Q: What does MACE-MPA-0 (machine-learned potential) give for ordered Sc₀.₈Al₀.₂N [No. 166]?
A: The atomic volume is 10.9 Å3/atom.

Q: What does DFT (LDA) give for KO3Cl phase II [R3m] (on the lattice of KO3Br)?
A: The calculated energy gap is 5.09 eV.
In the lab, unstrained KO3Cl (P21/m) shows a band gap of 8.0 eV (reflection and photoemission yield spectra).

Q: What does DFT-HSE06 give for Al₂GaScN₄ [No. 156]?
A: The calculated minimum direct band gap is 4.235 eV.

Task: estimate the DFT-PBE result for marcasite FeS₂ [No. 58] (-1% biaxial strain in the (001) plane).
Answer: lowest optical-branch frequency at the BZ center (negative for an imaginary mode) 204.2 cm^-1

Task: estimate the PBE+D3(BJ) result for ReVS₃Te [No. 156] (on the lattice of WReS3Te).
Answer: average nearest-neighbour interatomic distance 2.421 Å and average distance from the V site to its 6 nearest neighbors 2.507 Å

Task: estimate the MACE-MPA-0 (machine-learned potential) result for CSiO₄ [No. 20].
Answer: bulk modulus B 54 GPa

Q: What does DFT-PBEsol give for ordered NiAl₀.₇₅In₀.₂₅ [No. 229]?
A: The DOS near E_F (about ±0.2 eV) is 0.440 states/eV per atom, the G_VRH is 66.47 GPa, the Young's modulus E in the Hill approximation is 175.7 GPa, the stiffness matrix element C11 is 204.5 GPa, the stiffness matrix element C12 is 143.7 GPa and the stiffness matrix element C44 is 111.4 GPa.

Q: What does HSEsol give for cubic SrRuO3 [Pm-3m]?
A: The calculated energy gap is 0.00 eV.
Experimentally, SrRuO3 (Pnma) has a band gap of 0 eV (a metal, no gap).